Sn₃NiSr₅O₁₂ in P31m by PBE+U → cell parameter a 10.20 Å, c-axis length 3.442 Å
InHg in R3̄m by PBEsol → cell parameter a 3.570 Å, c-axis length 13.25 Å, mass density 10.74 g/cm3, average nearest-neighbor distance 3.021 Å; vs experimental value: a = 3.572, c = 13.168 Å (diffraction)
Ti5Mo2C3N4 in Imm2, -3% biaxial strain in the (100) plane by PBEsol → cell parameter a 3.068 Å, lattice constant b 4.124 Å, c-axis length 20.52 Å, mass density 6.693 g/cm3, average nearest-neighbor distance 2.062 Å, shortest C–X distance (X in the first shell) 2.062 Å
AlAuNi₂Sb₂ in R3m by PBEsol → cell parameter a 4.161 Å, c-axis length 21.04 Å, mass density 9.238 g/cm3, average nearest-neighbor distance 2.535 Å, shortest Sb–X distance (X in the first shell) 2.504 Å, maximum first-shell bond length around antimony 2.998 Å
SnSiO₄ in P2, +1.6% (010) biaxial strain by PBEsol → cell parameter a 5.831 Å, lattice constant b 5.187 Å, c-axis length 8.536 Å, mass density 4.109 g/cm3, average nearest-neighbor distance 1.720 Å, shortest Si–X distance (X in the first shell) 1.625 Å
Ga₂Ni₃Ti₃B in Amm2 by PBEsol → cell parameter a 2.983 Å, lattice constant b 11.49 Å, c-axis length 6.613 Å, mass density 6.882 g/cm3, average nearest-neighbor distance 2.316 Å, shortest Ga–X distance (X in the first shell) 2.430 Å
Na2Au2PbGe in Cm by PBE → cell parameter a 10.87 Å, lattice constant b 4.629 Å, c-axis length 7.606 Å, mass density 8.402 g/cm3, average nearest-neighbor distance 2.812 Å, β (conventional cell) 132.0 °
Ni₂Pd₂SeSTe₂ in P3m1 by PBE → cell parameter a 3.903 Å, c-axis length 11.08 Å, mass density 7.913 g/cm3, average nearest-neighbor distance 2.578 Å